Computed values

Within DFT-r2SCAN, MgAg₂MoSe₄ in I-4, No. 82 (remark: not the ground state; doubtful) is found to have a conduction-band effective mass of 0.61 m₀.

Within mBEEF, ZnRhCo₂C in P4/mmm, No. 123 (remark: doubtful: it includes the strain energy of another functional's geometry) is found to have an E_form of 0.01 eV/atom.

Within DFT-PBEsol, zinc-blende AlAs in F-43m is found to have a volume per atom of 22.9 Å³/atom. In experiments on it, the volume is 22.67 Å³/atom (diffraction).

Within SCAN, W₃Se₂Te₄ in P3m1, No. 156 ([1-100] axis strained uniaxially by -0.8%) is found to have a harmonic average of the effective mass of holes over crystal directions of 0.610 m₀.

ZnTl₃AsSe₄ in P1, No. 1 (+1% isotropic strain within the (001) plane) was studied in DFT-HSE06, where its computed minimum direct band gap equals 0.772 eV, its E_strained − E_unstrained equals 0.907 meV atom⁻¹ and its avg. in-plane stress (+ = tension) equals 0.519 GPa.

SiGe3N4O2 in P1 (+3% biaxial strain in the (001) plane) was studied in DFT-PBEsol, where its volume per atom equals 13.9 Å³/atom.

LaAu4Sn in F-43m was studied in DFT-PBEsol, where its computed band-gap energy equals 0.00 eV.

Within DFT-HSE06, Mo₂TiS₂Se₄ in P-3m1, No. 164 is found to have a computed band-gap energy of 0.00 eV.

Within MGGAC, In₃B₂Sb₃P₂ in C2/m, No. 12 (remark: doubtful) is found to have an electronic DOS in a window of about ±0.2 eV centered on the Fermi energy of 0.425 states/eV per atom.

Within PBEsol+DMFT, Mg2Mn2S3Se in Cm (+2% uniaxial strain along [001]) is found to have a maximum long-time d-shell magnetic moment in the paramagnetic phase of 4.804 μ_B and a largest instantaneous d-shell moment m_inst of 4.824 μ_B.

Within r2SCAN+D3(BJ), Lu2Br5 in P21/m (+1.5% uniaxial strain along [010]) is found to have an E_strained − E_unstrained of 1.305 meV atom⁻¹ and a uniaxial normal stress (compression negative) of 0.932 GPa.

Within PET-OMat-S (machine-learned potential), BaSrCo₄O₈ in P-31m, No. 162 (remark: not the ground state; without LO-TO splitting) is found to have a highest phonon wavenumber at q = 0 (without LO–TO splitting) of 637 cm-1.